Cd1 O2 Pb1 (space group No. 11)
functional: DFT-PBEsol
ΔEf: -0.94 eV atom⁻¹

Cd3 S4 Zn1 (space group No. 111), neutral Zn interstitial, (001) biaxial strain ε = -0.5%, 32-atom cell, relative to the pure elements
functional: DFT (r2SCAN)
defect formation enthalpy ΔHf: 2.50 eV

Ba2 Cu1 Hg1 O4 (space group No. 123), neutral O vacancy defect (6-fold site), relative to the pure elements, supercell of 32 atoms
functional: DFT-PBE
remark: doubtful: it includes the strain energy of another functional's geometry
defect formation enthalpy ΔHf: 2.35 eV

SnSiO4 (space group Cmmm), (010) surface, 6.4 Å film
functional: DFT (LDA)
E_vac − E_CBM: 6.31 eV

Ga1 In1 N4 Y2 (space group No. 111), neutral H at an interstitial site, 32-atom supercell
functional: DFT-PBE
calculated widest band gap in the vicinity of the Fermi level: 0.513 eV
calculated E_LUMO − E_HOMO: 0.000 eV

Ga2InP3 (space group P3m1), Ti substituting for Ga (site 1 of 2), 1 in 8
functional: SevenNet-0 (machine-learned potential)
ΔE_sub: -0.31 eV

Al3 As1 In1 N3 (space group No. 156), neutral antisite As on the Al sublattice (next to 1 N), (0001) biaxial strain ε = +3% (indexed on the ordered crystal's axes), 32 atoms per cell, elemental reference states
functional: PET-OMAD-S (machine-learned potential)
defect formation enthalpy ΔHf: 0.52 eV

TiMoS2Se2 (space group P-6m2), Br substituting for S, 1 in 8
functional: DFT-PBEsol
average DOS within approximately ±0.4 eV of the Fermi level: 0.397 states/eV per atom

Nb1 Si6 Ta1 W1 (space group No. 3), In-on-Si substitution (next to 1 Nb, 9 Si, 1 Ta and 3 W), sublattice concentration 1/24
functional: MACE-MPA-0 (machine-learned potential)
ΔE_sub: 2.29 eV

Hf3 Si2 (space group No. 127), Zr-on-Hf substitution (6-fold site), 16.7% Zr doping
functional: WC
average DOS within approximately ±0.4 eV of the Fermi level: 0.682 states/eV per atom

2H-NbS2 (space group No. 194), 2D sheet, layer count 5
functional: DFT (LDA)
average DOS within approximately ±0.2 eV of the Fermi level: 0.863 states/eV per atom

3R-MoS2, 2D sheet, layer count 2
functional: HSE06@PBE
remark: doubtful
VBM depth below vacuum: 5.61 eV
expt.: MoS2 (2H monolayer, P63/mmc): ionisation energy = 6.02 eV (monolayer, UPS)

Hf1 O8 Ti3 (space group No. 65), neutral antisite Hf on the Ti sublattice (site 1 of 2), relative to the pure elements, supercell of 24 atoms
functional: DFT-PBEsol
remark: doubtful
defect formation enthalpy ΔHf: -1.04 eV

W2GeSi3 (space group Cmmm), (010) surface, 4.0 Å film
functional: DFT-PBEsol
mean nearest-neighbour (NN) spacing: 2.509 Å
vertical distance between the film's topmost and bottommost nuclei: 2.771 Å
minimum distance between any two atoms: 2.413 Å

Ge1 Pt6 Si2 (space group No. 174)
functional: DFT-PBEsol
ΔEf: -0.58 eV atom⁻¹

Pt2 Si3 (space group No. 194), (0001) surface, slab thickness = 6.0 Å
functional: DFT-PBEsol
WF: 4.28 eV